At the WC level, cubic Laves phase GdNi$_2$ shows a DOS within ~0.2 eV of E$_F$ of 0.487 states/eV per atom and a largest local magnetic moment (spin contribution) of 6.958 Bohr magnetons.

At the PBE+D3(BJ) level, ZrTiO4 in P-3m1 shows a calculated band gap of 2.31 eV. In experiments on ZrTiO4 (alloy, Pbcn), the band gap is 3.65 eV (diffuse reflectance at room temperature).

According to PBE, Zr2PtNi in P4/mmm has an atomic volume of 17.8 Å³/atom.

At the PBE level, calcium magnesium tantalum nitride (CaMgTa$_2$N$_4$) in No. 119 ((001) plane strained biaxially by -1.5%) shows a strain perpendicular to the (001) plane of 0.652 %.

According to SevenNet-0 (machine-learned potential), tin zirconium titanium oxide (Sn$_2$ZrTiO$_6$) in No. 38 has an atomic volume of 14.4 Å³/atom.

At the PBEsol level, LiCd5O3F5 in R3m (-1% biaxial strain in the (0001) plane) shows an energy difference ΔE with respect to the unstrained lattice of 1.061 meV/atom and a half-trace of the in-plane stress tensor (compression negative) of -1.066 GPa.

At the PBEsol level, Si$_7$C$_4$Ge$_3$ in No. 44 ((001) plane strained biaxially by +1.5%) shows an a-axis lattice constant of 3.339 Å, a b-axis length of 24.33 Å, a c-axis lattice parameter of 4.932 Å, a mass density of 3.835 g/cc, a mean nearest-neighbour distance of 2.029 Å and a shortest Ge–X distance (X in the first shell) of 2.301 Å.

According to PET-OMat-S (machine-learned potential), PtCuIr in F-43m has a bulk modulus K of 192 GPa.

According to LDA, AuVC$_2$O$_6$ in No. 148 (remark: doubtful) has a heat of formation of -1.46 eV atom⁻¹.

At the LDA level, cesium tin lead chloride (Cs$_2$SnPbCl$_6$) in No. 123 (remark: without LO-TO splitting) shows a highest phonon wavenumber at q = 0 (without LO–TO splitting) of 259 cm⁻¹.

According to PBEsol, CaHgGeSb2 in P-6m2 (-2.4% biaxial strain in the (0001) plane) has an atomic volume of 30.1 Å³/atom.

According to PBEsol, CuPt-ordered InGaSb$_2$ in No. 160 (P = 4 GPa) has a calculated band gap of 0.00 eV. As measured, Ga0.5In0.5Sb (alloy, F-43m) at ambient pressure has a band gap of 0.43 eV.

At the MACE-MPA-0+D3(BJ) (machine-learned potential) level, VSnS4 in P3m1 shows a VRH shear modulus G of 17.95 GPa, an E$_{Hill}$ of 47.55 GPa, an elastic tensor component C$_{11}$ of 121.0 GPa, an elastic tensor component C$_{12}$ of 39.17 GPa, an elastic tensor component C$_{13}$ of 13.19 GPa and an elastic tensor component C$_{33}$ of 63.33 GPa.

At the PBEsol level, AgAu7O4 in P2/m (remark: doubtful) shows a m$_e$* of 0.79 m0.

At the EAM (force field) level, intermetallic CoPt$_2$Fe in No. 166 (remark: without LO-TO splitting) shows a highest phonon wavenumber at q = 0 (without LO–TO splitting) of 248 cm⁻¹.

According to PBEsol, AlB2N2P in Cm has a heat of formation of -0.68 eV atom⁻¹.

According to PBEsol, indium gallium phosphide (In$_2$Ga$_3$P$_5$) in No. 160 has a calculated smallest valence-to-conduction band gap at the same k-point of 0.782 eV. Experimentally, Ga0.6In0.4P (alloy, F-43m) has an optical gap of 1.85 eV (approximate, 3.5-4 nm film made by ion implantation on GaP(111), optical absorption).

According to WC, cubic perovskite CaNbO$_3$ in No. 221 has an atomic volume of 12.7 Å³/atom.

According to PBEsol, sulvanite-type Cu$_3$TaS$_4$ in No. 215 (same cell size and shape as Cu$_3$TaSe$_4$) has a bulk modulus K of 29 GPa.

At the PET-OMat-S (machine-learned potential) level, Cd$_4$SSe$_2$Te in No. 156 ((0001) plane strained biaxially by -0.5%) shows an atomic volume of 30.3 Å³/atom.

At the PBE0 level, In$_4$O$_4$SeS in No. 187 ((0001) plane strained biaxially by +0.5%) shows a calculated band gap of 0.73 eV.

At the PBE level, Hf$_2$TiGeSi$_4$ in No. 6 ([010] axis strained by +2.4%, remaining dimensions unchanged) shows a mean nearest-neighbour distance of 2.532 Å, a shortest Hf–X distance (X in the first shell) of 2.712 Å and a largest Hf–ligand distance in the first coordination shell of 3.160 Å.

According to PBEsol, CsGeI$_2$Br in No. 47 (+2% biaxial strain parallel to (001), zero out-of-plane strain) has a lowest q = 0 optical phonon frequency ν$_{opt}$ (minus sign if imaginary) of -97.37 cm⁻¹.

According to PET-OMat-S (machine-learned potential), SrHF in No. 216 has an atomic volume of 16.8 Å³/atom.

At the PBE0 level, SnSiGe$_2$ in No. 8 ((001) plane strained biaxially by -1%) shows a calculated band gap of 1.25 eV.

At the r2SCAN level, famatinite-type Cu$_3$AsSe$_4$ shows an a-axis lattice constant of 5.566 Å, a c-axis lattice parameter of 11.06 Å, a mass density of 5.637 g/cc, a mean nearest-neighbour distance of 2.393 Å, a shortest Cu–X distance (X in the first shell) of 2.381 Å and a largest Cu–ligand distance in the first coordination shell of 2.406 Å. As measured, it has a = 5.57, c = 10.957 Å (tetragonal, sphalerite-like) and a density of 5.61 g/cm³.

At the PBEsol level, PdTe2 in P-3m1 (-3% biaxial strain in the (0001) plane) shows a lowest q = 0 optical phonon frequency ν$_{opt}$ (minus sign if imaginary) of 88.56 cm⁻¹.

According to SevenNet-l3i5 (machine-learned potential), SrZn$_2$CO in No. 156 has an elastic tensor component C$_{11}$ of -488.6 GPa, an elastic tensor component C$_{12}$ of 731.6 GPa, an elastic tensor component C$_{13}$ of 42.03 GPa, an elastic tensor component C$_{33}$ of 153.9 GPa and an elastic tensor component C$_{44}$ of -969.1 GPa.

At the PBE level, B2 LiAg shows an atomic volume of 16.0 Å³/atom. Measurements on LiAg (Pm-3m) find a volume of 15.90 Å³/atom (diffraction).

According to PBE, LiBSe2 in Cm (at 5 GPa) has an atomic volume of 17.4 Å³/atom.

According to PET-OMAD-S+D3(BJ) (machine-learned potential), a sheet of Sb2Te3 (+0.5% biaxial strain in its plane) has an energy difference ΔE with respect to the unstrained lattice of 0.242 meV/atom and a mean normal membrane stress (tension positive) of 0.254 N/m.

According to PBE, ruthenium oxide (RuO$_2$) in No. 141 has a DOS within ~0.2 eV of E$_F$ of 0.667 states/eV per atom.